DFT results

With r2SCAN meta-GGA, we obtain for Li₄Cl in I4₁/amd a mass density of 1.03 g/cm^3, an energy relative to competing phases of 173 meV/atom, an E_coh of 2.18 eV atom⁻¹ and an electronic density of states at the Fermi level N(E_F) of 0.20 per eV per atom. Calculations on ZrPdBi in F-43m with DFT (PBEsol) yield a ΔE_f of -0.46 eV atom⁻¹. Calculations on Lu₄N₂Se₃ in C2/m with r2SCAN+rVV10, averaged at 300 K yield an average hole effective mass of 0.67 m_e. With r2SCAN, of the electrons alone, at long wavelengths, we obtain for Ba₃Br₅F in Amm2 a double refraction of 0.036 and a refractive index (RI) of 1.854. With DFT (PBEsol), we obtain for Li₃Pd₄Pb in P4/mmm an electron-phonon resistivity at 300 K along the direction of highest conductivity of 5.52 μΩ·cm, a resistivity anisotropy ρ_max/ρ_min of 1.73, a phonon-limited electrical resistivity at 77 K from the Ziman formula of 1.47 μΩ·cm, a phonon-limited (1/ρ)(dρ/dT) at T = 300 K of 0.36 % per K, a τ_Drude(300 K) of 19.1 fs and a ħω_p (PBEsol) of 5.77 eV. With HSE06 hybrid DFT, we obtain for NaBaV₃O₉ in P6̄c2 a calculated electronic band gap of 4.63 eV. Experiment gives C10H8 (P21/c) an optical gap of 3.9 eV (lowest singlet exciton). With HSE06 hybrid DFT, we obtain for C10H8 in P21/c a calculated E_g (direct) of 3.98 eV. With r2SCAN meta-GGA, we obtain for Na₂HgGe in Cmcm a ΔE_f of -0.20 eV atom⁻¹.